First-principles data

Formula  Symmetry  Theory  Result  experiment
intermetallic ZrCoGa  P-62m, no. 189  DFT (r2SCAN)  maximum local moment m_max 0.98 μ_B; saturation magnetisation μ_0M_s 0.07 T; abs((N_↑ − N_↓)/(N_↑ + N_↓)) at EF 6 %; E(lowest non-FM order) − E(FM) -27.3 meV per magnetic atom  -
CoFeF6  Imma  r2SCAN+U  maximum local moment m_max 4.08 μ_B; saturation magnetisation μ_0M_s 0.09 T; E(lowest non-FM order) − E(FM) -98 meV per magnetic atom  -
thallium iron oxide TlFeO₃  P6₃/mmc, no. 194  DFT (r2SCAN)  maximum local moment m_max 3.71 μ_B; saturation magnetisation μ_0M_s 0.00 T; E(lowest non-FM order) − E(FM) -227 meV per magnetic atom  -
CoB2O4  C2/c  r2SCAN+U  maximum local moment m_max 2.62 μ_B; saturation magnetisation μ_0M_s 0.00 T; E(lowest non-FM order) − E(FM) -5 meV per magnetic atom  -
monoclinic lanthanum cobalt manganite  -  r2SCAN+U  maximum local moment m_max 2.76 μ_B; saturation magnetisation μ_0M_s 0.59 T; E(lowest non-FM order) − E(FM) 11 meV per magnetic atom  saturation moment per atom = 0.568 μB (powder, 5 K, vibrating-sample magnetometry at 5 T)
intermetallic TiTaFe₃Al  P6₃mc, no. 186  DFT (r2SCAN)  maximum local moment m_max 2.08 μ_B; saturation magnetisation μ_0M_s 0.60 T; abs((N_↑ − N_↓)/(N_↑ + N_↓)) at EF 38 %  -
cobalt manganese fluoride CoMnF₆  R-3, no. 148  PBE+U  maximum local moment m_max 2.68 μ_B; saturation magnetisation μ_0M_s 0.67 T; E(lowest non-FM order) − E(FM) 9 meV per magnetic atom  -
cesium silver molybdenum chloride Cs₂AgMoCl₆  Fm-3m, no. 225  DFT (r2SCAN)  maximum local moment m_max 2.08 μ_B; saturation magnetisation μ_0M_s 0.00 T; E(lowest non-FM order) − E(FM) -3 meV per magnetic atom  -